Formula, Symmetry, System, Functional, Theoretical energy band gap [eV], experiment
SnSi3, P-4m2, -, HSE06, 0.61, -
FeB4, Pnnm, "(001) surface, 7.5 Å film", PBEsol, 0.00, "bulk FeB4 (Pnnm): band gap = 0 eV (a metal, no gap)"